Computed values

crystal  space group  case  measured  method  remark  theoretical energy gap [eV]
ordered Sn0.125Ge0.125Si0.75  P-42m, #111  under 0.5 GPa pressure  -  GFN1-xTB (tight binding)  -  0.0
ordered Hf0.75Ti0.25O2  P-4m2, #115  under 4 GPa pressure  -  GGA-PBE  -  2.3
InGa2AlO6  Cm  +3% uniaxial strain along [010]  -  HSE06@PBE  -  3.9
rubidium zinc fluoride (RbZnF3)  Pm-3m, #221  constrained to the RbCdF3 lattice  -  HSEsol  -  5.3
Ru7Rh2Pt5 intermetallic  P3m1, #156  ε_biax = +1.6% in the (10-10) plane  -  r²SCAN  -  0.0
4H diamond (C)  P6_3/mmc, #194  +1.6% [0001] uniaxial strain  unstrained C (diamond, Fd-3m): band gap = 5.33 eV (indirect)  B3PW91  -  6.8
Ag2PdBr4  P4/mmm  -  -  LDA  doubtful: the gap is so narrow that the bands may be crossed or inverted  0.1
lanthanum tantalum oxide (LaTaO4)  P-4m2, #115  -  -  PBE0@PBE  -  4.6
zirconium titanium nitride (Zr5TiN6)  C2/m, #12  -  -  r²SCAN  -  0.0
GaAl2N3  P3m1  P3m1 order with 17% unlike pairs  GaAl2N3 (alloy, P63mc): band gap = 4.87 eV (film, optical transmittance and reflectance)  r²SCAN  -  3.8
InGaAlP3  Imm2  -  -  HSE06@PBE  -  2.2
BaClF  P4/nmm, #129  ε_biax = +1.5% in the (001) plane  -  GGA-PBE  -  5.5
cadmium copper oxide (CdCuO2)  P4/nmm, #129  -  -  HSEsol  -  0.0
W6Mo intermetallic  R-3, #148  under biaxial strain of +4.5% in the (0001) plane, other dimensions fixed  -  r²SCAN  -  0.0
BiSbSe2Te  P2/m, #10  -  BiSbSe2Te (alloy, R-3m): band gap = 0.26 eV (5 K, onset of infrared transmittance)  GW (G₀W₀@PBE)  -  0.5
Cd2SeTe  Cm  -  -  PBE0@PBE  -  1.9
hafnium niobium nitride (Hf2NbN3)  I4/mmm, #139  +1.2% [001] uniaxial strain  -  r²SCAN  -  0.0
ordered Mo0.375W0.625N  C2/m, #12  -1.2% [001] uniaxial strain  -  GGA-PBE  -  0.0
YZrPt4 intermetallic  F-43m, #216  -  -  GGA-PBEsol  -  0.0
xanthoconite Ag3AsS3  -  -3% [001] uniaxial strain  unstrained Ag3AsS3 (R3c): band gap = 2.0 eV (approximate)  HSE06@PBE  -  2.6
Ge2PtS3Se3  -  2D slab  -  GGA-PBE  -  0.6
Al2AsSb  R3m  -  -  PBE0  -  1.7
ZnO  F-43m  -  band gap = 3.27 eV (zinc blende)  HSE  -  2.5
CO4Si  P2_1, #4  -  -  B3LYP  -  8.9
indium gallium aluminum arsenide (InGaAl8As10)  Cm, #8  -  -  HSE06@PBE  -  1.9
scandium vanadium arsenide (ScVAs2)  R-3m, #166  ε_biax = +0.8% in the (0001) plane  -  GGA-PBEsol  -  0.0
Cd6SSe2Te3  P3m1  -  -  PBE0  -  1.7
ordered RuGe0.25Si0.75  P2_1, #4  under 10 GPa pressure  -  HSE  doubtful: the step to a band edge, which was taken from another method's bands, may not hold here  0.6
copper cadmium nitride (Cu2Cd2N)  P4/mmm, #123  -  -  LDA  -  0.0
Cs2NaAuCl6  I4/mmm  at 6 GPa  -  HSE06@PBE  -  1.5
laitakarite (Bi4Se3)  R-3m, #166  ε_biax = +3% in the (11-20) plane  -  PBE+D3(BJ)  -  0.0
magnesium oxide (MgO)  Fm-3m, #225  ε_biax = +0.8% in the (111) plane  unstrained MgO (Fm-3m): band gap = 8.0 eV (probably optical gap)  GLLB-SC  -  7.8